cubic inverse perovskite Sr$_3$SiO / LDA / calculated band gap 0.0 eV [measured: Sr3SiO (Pnma): optical gap = 0.84 eV (from a Tauc plot for a direct gap, at room temperature, by diffuse reflectance, on a pressed powder)]
MgIrZn$_2$ (space group #123) / LDA+SOC / volume 14 Å³ per atom
W$_2$RuPt$_3$Ni$_2$ (space group #69) / optB86b-vdW (remark: doubtful: it includes the strain energy of another functional's geometry) / energy of mixing from WRu2Ni and WPt2Ni in the P4/mmm structure -33.78 meV/atom
Cs$_2$TaF$_4$ (space group #69) / PET-OMat-S (machine-learned potential) / volume 22 Å³ per atom
TiNb$_2$CN$_2$ (space group #38) / HSE12s+SOC / density of states within about 0.2 eV of the Fermi level 0.590 states/eV per atom
ReMoS$_3$Te (space group #156) / HSE06+D3(BJ) / energy of formation -0.6 eV per atom
V$_7$Cr (space group #139) / r²SCAN-L / calculated band gap 0.0 eV
Pt$_4$Pd$_4$MgCd (space group #12) / PBEsol (remark: doubtful: it relaxed to a cell whose proportions differ from the given one's by over 8%) / energy of formation -0.3 eV per atom